MgGeN2 (R-3m) | RS-DDH+SOC | computed minimum direct band gap 2.114 eV [measured: MgGeN2 (Pna21): band gap = 4.28 eV (film, optical transmittance)]
MgHg4SeTe4 (Imm2), at 2 GPa | HSE06 | computed minimum direct band gap 0.448 eV